Calculated properties

Calculations on BiSb3Te6 (space group R3m) (+2.4% uniaxial strain along [1-100]) with PBE+D3(BJ) yield an energy relative to the unstrained cell of 2.837 meV/atom and a uniaxial stress, positive in tension of 1.193 GPa. Calculations on VZn3 (space group Pm-3m) with PBEsol yield a volume of 13.3 Å³/atom. In experiments on VZn3 (Pm-3m), the volume is 14.24 Å³/atom (diffraction). With PBE, we obtain for tetragonal BaNi2As2 (space group I4/mmm) a volume of 20.5 Å³/atom. With WC, we obtain for 21R-SiC (space group R3m) (+0.8% biaxial strain in the (10-10) plane) a mean electron mass of 0.46 m_e. In experiments on unstrained SiC (phase not stated), the electron mass is 0.6 m_e (mean value). With HSE06, we obtain for MgCd2ZnO4 (space group P3m1) a calculated smallest direct gap of 1.796 eV. With PBE, we obtain for TaMnSi (space group Ima2) a volume of 13.7 Å³/atom. Calculations on SnTi2O6 (space group C2) (+1% (001) biaxial strain) with PBEsol yield a longest distance from Ti to its first shell of neighbours of 1.815 Å and a strain normal to the (001) plane of 0.166 %. Calculations on Al8Te2Se3S3 (space group Cm) with r2SCAN+D3(BJ) yield a hole mass (harmonic mean over directions) of 0.695 m_e. With r2SCAN+rVV10, we obtain for CoTiF6 (space group Fm-3m) (remark: not the ground state) a spin polarisation near the Fermi level of -100 % and a largest spin moment on one atom of 2.659 μB. Calculations on Mg2Co3Ni3C2 (space group P-4m2) (-1.5% (001) biaxial strain) with LDA yield a strain normal to the (001) plane of 0.884 %. With r2SCAN, we obtain for manganese(II) telluride (space group Cmc2_1) a net moment of 0.00 μB/atom. With PET-OMAD-S (machine-learned potential), we obtain for W3Mo5N8 (space group P-3m1) a bulk modulus of 355 GPa. With rSCAN, we obtain for WMo3C4 (space group Pmm2) (+0.8% (001) biaxial strain) a density of states within about 0.2 eV of the Fermi level of 0.190 states/eV per atom. Calculations on Ge2Sb2SeTe4 (space group Cm) (-1.6% (001) biaxial strain) with PBEsol yield a longest distance from Sb to its first shell of neighbours of 3.118 Å and a strain normal to the (001) plane of 0.743 %. Calculations on Ce3In (space group Pm-3m) (+1.5% (110) biaxial strain) with PBEsol yield a density of 8.393 g/cm³, a mean distance to the nearest neighbour of 3.297 Å, a shortest distance from In to its first shell of neighbours of 3.297 Å, a longest distance from In to its first shell of neighbours of 3.370 Å and a strain normal to the (110) plane of -0.704 %. With PBE+D3(BJ), we obtain for 1T-SnSe2 (space group P-3m1) (-1.5% biaxial strain in the (0001) plane) a calculated band gap of 0.43 eV. As measured, unstrained SnSe2 (P-3m1) has an optical gap of 1.21 eV (300 K, piezoreflectance).